Computed values

When Pt2S3 [R-3m] is calculated with r²SCAN+D4, the bulk modulus B is 56 GPa.
We ran r²SCAN, at 300 K with vibrations on fcc Co and found that its vibrationally corrected r²SCAN volume at 300 K is 10.94 A^3/atom. When it is measured, the volume is 11.17 Å³/atom (diffraction).
We ran rev-vdW-DF2 on GeI2 [R-3m] and found that its net magnetic moment μ is 0.00 μ_B/atom.
When Pr2SiO4(CN2) [P-1] is calculated with r²SCANh (remark: 4f moments left out), the net magnetic moment μ is 0.00 μ_B/atom.
When fergusonite YNbO4 is calculated with DFT (r2SCAN), the ρ_calc is 5.53 g/cm³, the signed distance to the hull of all other phases (positive above) is -113 meV/atom and the cohesive energy is 7.12 eV atom⁻¹. When YNbO4 (C2/c) is measured, the density is 5.52 g/cm³.
We ran strained cells' levels (r²SCAN, without spin-orbit coupling) on CaGeTe2 [R-3m] (temperature: 300, bands: hse06, carriers: electrons, doping: 19) and found that its electron DP constant is 3.3 eV.
We ran r²SCAN+U on Na2Mn3O7 [P-1] and found that its modulus of rigidity is 34 GPa and its E-modulus is 90 GPa.
When Mg4TeSe2S [I-42m] is calculated with DFT (r2SCAN), the net magnetic moment μ is 0.00 μ_B/atom.
We ran DFT (r2SCAN) on La4Ge2As [I-42d] and found that its mean atomic volume is 29.1 A^3/atom.
When Nb2Rh [P42/mnm] is calculated with DFT (r2SCAN), the modulus of rigidity is 87 GPa and the E-modulus is 232 GPa.
When cubic Hf3N4 [I-43d] is calculated with DFT (r2SCAN), the net magnetic moment μ is 0.00 μ_B/atom.
We ran r²SCAN+rVV10 on Ge5As2Te8 [P-3m1] and found that its mean atomic volume is 26.8 A^3/atom.
When trigonal GeSb4Te7 is calculated with hybrid DFT (HSE06), the computed minimum vertical gap between the valence and conduction bands is 0.59 eV.
When V2O3(SeO4)2 [C2/c] is calculated with derived from HSE06, and from the Bethe-Salpeter equation (on r²SCAN's bands, from G0W0's gap), with any spin-orbit correction, the first bright exciton energy with spin-orbit correction is 3.23 eV.
We ran hybrid DFT (HSE06) on BeAl2S4 [I-4] and found that its net magnetic moment μ is 0.00 μ_B/atom.
We ran r²SCAN+rVV10 on Ba4GeP4 [P-43n] and found that its mean atomic volume is 31.2 A^3/atom.